Simulation summary

1. reidite (ZrSiO4) (space group I41/a): DFT (PBEsol) atomic volume 9.8 Å³ per atom; vs lab value: volume 10.09 Å³/atom (diffraction)
2. AlIn2P2As (space group I-4m2): DFT (PBE) mh* (harmonic average over directions) 0.146 m_e
3. Ti3YN4 (space group Pm-3m): DFT (PBEsol) longitudinal wave velocity of the polycrystalline aggregate 9.164 km/s, vt (polycrystal) 5.482 km/s, Debye temperature (elastic) 823.1 K
4. NbRuRhAl (space group P4mm): PET-OMat-S (machine-learned potential) polycrystalline shear modulus in the Voigt-Reuss-Hill approximation 72.29 GPa, E_VRH 194.1 GPa, elastic stiffness c11 276.1 GPa, elastic stiffness c12 152.4 GPa, elastic stiffness c13 180.8 GPa, elastic stiffness c33 271.3 GPa
5. CsAu (space group Pm-3m), +0.5% biaxial strain in the (001) plane: PET-OMat-S (machine-learned potential) atomic volume 42.1 Å³ per atom; vs lab value: unstrained CsAu (Pm-3m): volume 38.60 Å³/atom (293 K, diffraction)
6. rock salt magnesium selenide: DFT (PBEsol) average lattice thermal conductivity at room temperature 11.95 W/(m·K), average lattice thermal conductivity of the isotopically pure crystal at room temperature 12.30 W/(m·K)
7. sodium beryllate (Na2BeO2) (space group I4/mmm): SevenNet-l3i5 (machine-learned potential) atomic volume 13.1 Å³ per atom; vs lab value: Na2BeO2 (P21): volume 11.89 Å³/atom (diffraction)
8. chalcopyrite AlGaN2: DFT-LDA mh* (harmonic average over directions) 0.547 m_e
9. W (space group Im-3m), +1% biaxial strain in the (111) plane: r2SCAN meta-GGA 300 K lattice-scattering resistivity in the basal plane 5.409 μΩ-cm, c-axis electron-phonon resistivity at room temperature 5.217 μΩ-cm, electron-phonon interaction constant lambda 0.261, electronic mean free path at room temperature 18.77 nm; vs lab value: unstrained W (Im-3m): resistivity 5.51 μΩ cm (wire-table value), electron–phonon coupling constant 0.26 (femtosecond pump-probe reflectivity); unstrained W (bcc, Im-3m): resistivity 5.6 μΩ cm
10. LaNi2Si2 (space group I4/mmm): PET-OMAD-S (machine-learned potential) (remark: without LO-TO splitting) highest phonon wavenumber at q = 0 (without LO–TO splitting) 334 cm^-1
11. B2 TiRu (space group Pm-3m): DFT (PBEsol) electrical resistivity at 300 K 5.1 μΩ-cm
12. Heusler AlCu2Ti, under 16 GPa pressure: PET-OMAD-S (machine-learned potential) atomic volume 12.0 Å³ per atom; vs lab value: AlCu2Ti (Fm-3m) at ambient pressure: volume 13.66 Å³/atom (diffraction)
13. alpha-KHF2 (space group I4/mcm): PET-MAD-S 1.6 (machine-learned potential) E_form -2.44 eV per atom; vs lab value: formation enthalpy -927.8 kJ/mol (298.15 K, evaluated thermochemical table)
14. xenotime-type scandium arsenate: DFT (PBEsol) elastic stiffness c33 360.6 GPa, elastic stiffness c44 82.14 GPa, ν (Hill average) 0.300, longitudinal wave velocity of the polycrystalline aggregate 7.584 km/s, vt (polycrystal) 4.051 km/s, Debye temperature (elastic) 595.1 K
15. fluorite-type In2Au: WC+SOC density of states N(E) averaged over approximately EF ± 0.2 eV 0.349 states/eV per atom, Fermi velocity averaged over the Fermi surface 11.13 10⁵ m/s
16. GaNaTe2 (space group I-42d): DFT (PBEsol) average electron effective mass 0.19 m_e
17. rhombohedral germanium telluride, +1.6% biaxial strain in (0001), no Poisson relaxation: r2SCAN meta-GGA average electron effective mass 0.23 m_e
18. BaAlSiH (space group P3m1): DFT (PBEsol) mh* (harmonic average over directions) 2.814 m_e, polycrystalline shear modulus in the Voigt-Reuss-Hill approximation 41.44 GPa, E_VRH 98.79 GPa, elastic stiffness c11 136.7 GPa, elastic stiffness c12 33.39 GPa
19. titanium diantimonide (TiSb2) (space group I4/mcm), +1% (001) biaxial strain: DFT (PBEsol) intraband plasma frequency ωp (isotropic average) 1.636 eV, ħω_p,ab 1.519 eV, c-axis Drude plasma frequency 1.847 eV, product of resistivity and electron mean free path, averaged over directions 66.61 10⁻¹⁶ Ω m², ρλ perpendicular to the c-axis 83.09 10⁻¹⁶ Ω m², (ρλ)_c 47.70 10⁻¹⁶ Ω m²
20. Zn5Sr (space group P6/mmm): DFT (PBEsol) (remark: without LO-TO splitting) highest phonon wavenumber at q = 0 (without LO–TO splitting) 218 cm^-1
21. Si2GeSn (space group Fmm2): DFT (PBEsol) polycrystalline shear modulus in the Voigt-Reuss-Hill approximation 32.49 GPa, E_VRH 83.48 GPa, ν (Hill average) 0.285, Vickers hardness predicted by an empirical model 4.906 GPa, longitudinal wave velocity of the polycrystalline aggregate 5.148 km/s, vt (polycrystal) 2.825 km/s
22. cristobalite-type BPO4 (space group I-4), +1% biaxial strain in the (100) plane: r2SCAN meta-GGA c-axis lattice parameter 6.728 Å, ρ 2.728 g cm⁻³, mean NN distance 1.476 Å, strain perpendicular to the (100) plane -0.056 %; vs lab value: BPO4 (tetragonal, I-4): a = 4.34, c = 6.65 Å (grown by chemical transport), density 2.804 g/cm³ (X-ray density, grown by chemical transport)
23. SnInAu2 (space group P-6m2): DFT-LDA E_form -0.25 eV per atom
24. Mo2TaCN2 (space group P-6m2): PET-MAD-S 1.6 (machine-learned potential) E_form -0.68 eV per atom